formula  space group  case  theory  remark  result  expt.
KTlCl2  R-3m  neutral Cu_i center, 28-atom simulation cell  r²SCAN  -  calculated largest eigenvalue gap in the neighborhood of the Fermi level 2.868 eV; calculated electronic gap between occupied and empty levels 0.000 eV  -
TiTaAl4  I-4m2  neutral V_Al center (next to 8 Al and 4 Ta), 24-atom simulation cell  r²SCAN  -  mean outward relaxation of the nearest neighbours around the defect -0.013 angstrom; maximum host-atom displacement Δr_max 0.073 angstrom  -
AgAu3GeSb3  Pm-3m  -  r²SCAN  doubtful: the cell and its end members may not have kept one structure  mixing energy relative to Au4GeSb3 and Ag4GeSb3 in the Pm-3m structure 3.101 meV/atom  -
BaVS2O8  R-3  W_V center, site fraction 1/4  HSE  doubtful: it includes the strain energy of another functional's geometry  substitution energy 7.2 eV  -
Mg2YCu2Ge2  R-3m  As_Ge center, site fraction 1/14  HISS  -  DOS within ~0.4 eV of EF 0.167 states/eV per atom  -
BaPdSn3(100) surface  I4mm  4.9 Å thin film  GGA-PBEsol  -  surface formation energy 0.7 J/m2  -
CoPd2Al3(101) surface  P4/mmm  11.1 Å thin film  GGA-PBEsol  -  net spin moment 0.0 μB per atom  -
SrRhIrGe2  I-4m2  neutral V_Ge center, supercell size: 25 atoms, reference: pure elements  rev-vdW-DF2  doubtful: it includes the strain energy of another functional's geometry  formation enthalpy 3.0 eV  -
CuHg2AlSe4  I-4  -  revPBE0+SOC  -  calculated largest eigenvalue gap in the neighborhood of the Fermi level 1.462 eV; calculated electronic gap between occupied and empty levels 1.462 eV  -
Pb6S5Se  C2/m  -  GGA-PBEsol  -  calculated bandgap energy 0.2 eV  -
Mg4BiSbP2O12  Amm2  -  HSE  -  calculated bandgap energy 4.7 eV  -
Rh3Si(101) surface  I4/mcm  10.8 Å thin film  r²SCAN  -  DOS within ~0.2 eV of EF 0.893 states/eV per atom  -
NiSn2  Pnma  -  PET-OMat-S (machine-learned potential)  -  bulk modulus B 64 GPa  -
TaV5N10  Cm  -  rMS-RPBEl  doubtful: it includes the strain energy of another functional's geometry  mixing energy relative to Ta3N5 and V3N5 in the Cmcm structure 25.53 meV/atom  -
ScAgGe(11-20) surface  P-6m2  6.5 Å thin film  GGA-PBEsol  -  work function φ 4.3 eV  -
NbMo2CrN4  P3m1  F_N center (next to 6 Mo), site fraction 1/16  DFT-LDA  doubtful: it includes the strain energy of another functional's geometry  substitution energy 1.5 eV  -
Hf3CSb  Cmcm  O_C center, site fraction 1/6  HSE  -  DOS within ~0.4 eV of EF 0.308 states/eV per atom  -
Ga2Al2P3As  P3m1  (11-20) surface, 3.9 Å film  HSE  -  calculated direct band gap 2.906 eV  -
CsNaZnS2(100) surface  C2/c  10.0 Å thin film  HSE  -  calculated direct band gap 2.547 eV  -
ZrSe2  P-6m2  2D form, 2 monolayers  DFT-LDA  doubtful: the gap is so narrow that the bands may be crossed or inverted  calculated direct band gap 0.952 eV  bulk ZrSe2 (P-3m1): smallest direct gap 1.61 eV
Ag3SiTe4  Pmn21  -  MACE-MPA-0 (machine-learned potential)  -  average volume per atom 32 A^3/atom  -
In2PAs  Pmn21  -  GGA-PBEsol  -  average volume per atom 27 A^3/atom  -
ZrS3  P21/m  Ga_S center (site 2 of 3), site fraction 1/36  DFT-LDA  doubtful: it includes the strain energy of another functional's geometry  substitution energy 1.5 eV  -
In7P6As  Imm2  S_P center (site 3 of 3), site fraction 1/12  GGA-PBEsol  doubtful  substitution energy 0.0 eV  -